DFT results

[DFT-LDA] cubic La3Au3Sb4 [I-43d, no. 220], compare: elements: calculated Kohn–Sham gap in the local-density approximation (LDA) = 0.59 eV [experiment: band gap = 0.15 eV (polycrystal, optical reflectivity)]
[DFT-LDA] orthorhombic Lu3Pt5Al6 [Immm, no. 71], compare: mixture: calculated Kohn–Sham gap in the local-density approximation (LDA) = 0.00 eV
[DFT-LDA] ZrGeTe [P4/nmm], compare: elements: calculated Kohn–Sham gap in the local-density approximation (LDA) = 0.00 eV [experiment: band gap = 0 eV (tetragonal ZrSiS-type (PbFCl-type), metallic, no gap)]
[DFT-LDA] SrPdH3 [Pm-3m], compare: elements: calculated Kohn–Sham gap in the local-density approximation (LDA) = 0.00 eV
[DFT-LDA] monoclinic TlLu(PO4)2 [C2/m, no. 12], compare: mixture: calculated Kohn–Sham gap in the local-density approximation (LDA) = 2.34 eV
[DFT-LDA] trigonal MgCoIO6 [P312, no. 149], compare: mixture: calculated Kohn–Sham gap in the local-density approximation (LDA) = 1.08 eV
[DFT-LDA] triclinic YWO4Br [P-1, no. 2], compare: mixture: calculated Kohn–Sham gap in the local-density approximation (LDA) = 2.18 eV
[DFT-LDA] tetragonal NbAl4 [P4/nmm, no. 129], compare: mixture: calculated Kohn–Sham gap in the local-density approximation (LDA) = 0.00 eV
[DFT-LDA] trigonal LiBiSe2 [P-3m1, no. 164], compare: structure: calculated Kohn–Sham gap in the local-density approximation (LDA) = 0.93 eV
[DFT-LDA] YFe2B2 [I4/mmm], compare: mixture: calculated Kohn–Sham gap in the local-density approximation (LDA) = 0.00 eV